Simulation summary

According to DFT (PBEsol), Ti2NbRu3 (space group P4/mmm) (remark: without LO-TO splitting) has a highest zone-center phonon frequency of 325 cm⁻¹. According to DFT (PBE), Fe2CoNi (space group P4/mmm) has a density of states within about 0.2 eV of the Fermi level of 1.161 states/eV per atom and a largest spin moment on one atom of 2.774 μB. At the DFT (r2SCAN) level, HfNb2N3 (space group C2/m) shows a volume of 11.1 Å³ per atom. At the DFT (r2SCAN) level, MnNiF4 (space group Cmmm) (under uniaxial strain of -2.4% in the [100] direction) shows a largest spin moment on one atom of 4.570 μB. At the HSE06@PBE level, La2YAlO6 (space group P-6m2) shows a computed smallest direct gap of 5.296 eV. According to DFT (PBE), ordered Sc0.6In0.2Al0.2N (space group R3m) (under uniaxial strain of -2% in the [1-100] direction) (remark: doubtful) has a mean electron effective mass of 0.46 electron masses. At the PET-OMat-S (machine-learned potential) level, Ga7N2P3As2 (space group Imm2) shows a formation energy of -0.24 eV per atom. At the rVV10 level, TaSi3C2Ge2 (space group P3m1) shows a formation energy of 0.22 eV per atom. According to hybrid DFT (HSE06), MgZr2O5 (space group Cmcm) (at 5 GPa) has a computed band gap of 6.13 eV. According to MACE-MPA-0 (machine-learned potential), body-centered cubic Ag has an energy relative to the R-3m structure of 22.77 meV/atom. At the rev-vdW-DF2 level, Rb2WBr6 (space group Fm-3m) shows a volume of 30.9 Å³ per atom. When it is measured, the volume is 32.06 Å³/atom (diffraction). At the DFT (r2SCAN) level, TaC (space group P63/mmc) (remark: without LO-TO splitting) shows a highest zone-center phonon frequency of 708 cm⁻¹. At the DFT (PBE) level, calcite-type GaBO3 (remark: doubtful) shows a hole mass (harmonic mean over directions) of 1.422 m_e. According to PET-OMat-S (machine-learned potential), ordered SnS0.5Se0.5 (space group P4/mmm) has a volume of 26.4 Å³ per atom. At the DFT (r2SCAN) level, GeC (space group P3m1) ((0001) in-plane biaxial strain of -4.5%) shows a lowest optical phonon at the zone centre (negative if imaginary) of 59.00 cm⁻¹, a mean electronic relative permittivity of 7.260, a long-wavelength refractive index (mean over directions) of 2.694 and a birefringence (extraordinary less ordinary index) of 0.170. According to DFT (PBEsol), ordered InGa0.5Al0.5Se3 (space group P-6m2) has a volume of 24.3 Å³ per atom. At the AM05 level, InF3 (space group R-3c) (remark: doubtful) shows a hole mass (harmonic mean over directions) of 3.031 m_e. According to DFT (PBEsol), CrTiCN (space group Cm) ((001) in-plane biaxial strain of +2.4%) has a density of states within about 0.4 eV of the Fermi level of 0.363 states/eV per atom, a largest spin moment on one atom of 1.615 μB and a mean in-plane stress, positive in tension of 13.49 GPa. At the DFT (PBE) level, a sheet of GeSb2Te4 (remark: doubtful) shows an ionization potential of 5.14 eV. According to DFT (PBE), NiTi2 (space group Fm-3m) has a density of states within about 0.2 eV of the Fermi level of 1.825 states/eV per atom. At the DFT (PBEsol) level, Ge3Si11 (space group R3m) (under uniaxial strain of +1% in the [0001] direction) (remark: doubtful: the gap is so narrow that the bands may be inverted) shows a mean electron effective mass of 0.26 electron masses. At the DFT (PBEsol) level, LaSnAlTiO6 (space group F-43m) shows a mean electron effective mass of 1.35 electron masses. According to PET-OMat-S (machine-learned potential), RbAu3BrICl2 (space group P4/mmm) (remark: doubtful: it relaxed to a cell whose proportions differ from the given one's by over 8%) has an elastic constant C44 of 0.68 GPa. At the WC level, ordered Ta0.5Nb0.5VSi2 (space group Pmmm) (at 12 GPa) shows a density of states within about 0.2 eV of the Fermi level of 0.613 states/eV per atom.